Simulation summary

Calculations on a neutral tellurium vacancy defect (v_Te) in α-tellurium(IV) oxide (simulation box of 24 atoms) with HSE06@PBE yield a theoretical widest gap near the Fermi level of 2.000 eV and a theoretical gap between filled and empty levels of 2.000 eV. Experiment gives undoped TeO2 (P43212) a band gap of 3.69 eV (powder, 295 K, diffuse reflectance). With PBEsol, we obtain for Ge3Si11 (space group Cm) (remark: doubtful: the k-points may have missed a band edge, or a crossing of bands) a theoretical widest gap near the Fermi level of 0.490 eV and a theoretical gap between filled and empty levels of 0.490 eV. With mBJ, we obtain for gold on the magnesium site (Au_Mg) in MgPbSeTe (space group R3m) (14.3% Au substitution) a theoretical widest gap near the Fermi level of 0.876 eV and a theoretical gap between filled and empty levels of 0.000 eV. With PBEsol, we obtain for neutral antisite magnesium on the zinc sublattice (Mg_Zn) (site 3 of 4) in Zn2MgO3 (space group P3m1) (simulation box of 36 atoms) a theoretical widest gap near the Fermi level of 1.351 eV and a theoretical gap between filled and empty levels of 1.351 eV. When Zn2MgO3 (alloy, P63mc) is measured, the band gap is 3.99 eV (film, optical transmission). With LDA, we obtain for neutral antisite germanium on the silicon sublattice (Ge_Si) (next to 1 Ge and 3 Si) in ordered Si0.875Ge0.125 (space group P-43m) (simulation box of 32 atoms) a theoretical widest gap near the Fermi level of 0.308 eV and a theoretical gap between filled and empty levels of 0.308 eV. Calculations on MgSiO3 (magnesium metasilicate) (space group C2/m) with HSE06@PBE yield a theoretical widest gap near the Fermi level of 6.575 eV and a theoretical gap between filled and empty levels of 6.575 eV. Experimentally, MgSiO3 (enstatite, Pbca) has a band gap of 8.8 eV (300 K, normal-incidence specular reflectance). With PBE0@PBE, we obtain for WMoSe2Te2 (space group P-6m2) a theoretical widest gap near the Fermi level of 1.900 eV and a theoretical gap between filled and empty levels of 1.900 eV. With PBE0@PBE, we obtain for carbon on the nitrogen site (C_N) (site 6 of 8) in Sn2GeSi3N8 (space group Pm) (6.25% C substitution) (remark: doubtful) a theoretical widest gap near the Fermi level of 2.812 eV. Calculations on nitrogen on the oxygen site (N_O) (next to 2 Mg and 4 Zn) in ZnMg2O3 (space group I4/mmm) (+0.75% equibiaxial strain parallel to (001), N doping level 16.7%) with HSE06 yield a theoretical widest gap near the Fermi level of 3.058 eV and a theoretical gap between filled and empty levels of 0.000 eV. With PBEsol0, we obtain for ScInSi2O7 (space group C2) a theoretical widest gap near the Fermi level of 6.163 eV and a theoretical gap between filled and empty levels of 6.163 eV. Calculations on the neutral selenium self-interstitial (Se_i) in Zn4SSe2Te (space group P3m1) (simulation box of 32 atoms) with PBE yield a theoretical widest gap near the Fermi level of 0.538 eV and a theoretical gap between filled and empty levels of 0.538 eV. Calculations on Al2GaN3 (space group P3m1) with HSE03 yield a theoretical widest gap near the Fermi level of 4.410 eV and a theoretical gap between filled and empty levels of 4.410 eV. In the lab, Al2GaN3 (alloy, P63mc) shows a band gap of 4.87 eV (film, optical transmittance and reflectance).